formula & symmetry & case & method & remark & result & lab value \\
\hline
Ti3C2Sb & P-3m1, trigonal & (0001) surface & r2SCAN meta-GGA & - & work function φ 5.2 eV & - \\
Nb3SeS3 & P63/m, hexagonal & (11-20) surface & r2SCAN+rVV10 & - & work function φ 4.7 eV & - \\
D019 Zr3Al & - & - & r2SCAN meta-GGA & - & mean atomic volume 21 Å^3/atom & Zr3Al (Pm-3m): volume = 21.18 Å³/atom (diffraction) \\
NaZr7Al6C10Bi2 & P-3m1, trigonal & - & r2SCAN meta-GGA & - & ΔEf -0.6 eV per atom & - \\
Sr10Ca2Ga4Al10O32Te & I-4, tetragonal & (1 1 0) surface & r2SCAN meta-GGA & may be polar & γ_surf 1.1 J m⁻² & - \\
Hg3Sb4Te4F28 & P-1, triclinic & - & HSE06 hybrid DFT & - & computed minimum direct energy gap 1.91 eV; computed SOC-corrected band gap 0.45 eV & - \\
RbTh2(AsO4)3 & C2/c, monoclinic & - & GGA-PBEsol & - & mean atomic volume 15 Å^3/atom & - \\
NaYZr2N4 & R-3m, rhombohedral & - & GGA-PBEsol & - & ΔEf -1.6 eV per atom & - \\
LiSbO2 & C2/c, monoclinic & - & G₀W₀@r2SCAN (with r2SCAN's spin-orbit coupling added) & - & smallest direct bandgap in single-shot GW (G₀W₀) with spin–orbit effects 3.74 eV; lowest direct bandgap relative to the fundamental bandgap (one-shot GW with spin-orbit interaction) 0.17 eV & - \\
TaNF2 & Pnma, orthorhombic & - & HSE06 hybrid DFT & - & computed bandgap energy 2.7 eV & - \\
Sn2GeO4 & P21/c & - & HSE06 hybrid DFT & - & mean atomic volume 15 Å^3/atom & - \\
Na2LiCuTe2 & P-4m2 & - & HSEsol & - & computed bandgap energy 2.1 eV & - \\
Ag3Cr4S8 & R3m, rhombohedral & - & HSE06 hybrid DFT & - & computed bandgap energy 0.0 eV & - \\
Cs2PtGe3 & P63/mcm, hexagonal & treated as non-magnetic & r2SCAN+rVV10 & - & computed minimum direct energy gap 0.48 eV & - \\
Heusler LiPd2Si & - & (1 1 1) surface & r2SCAN meta-GGA & - & γ_surf 1.1 J m⁻² & - \\
MgNi2O4 & P2/m & - & r2SCAN+U & - & net spin moment 0.0 μ_B/atom & - \\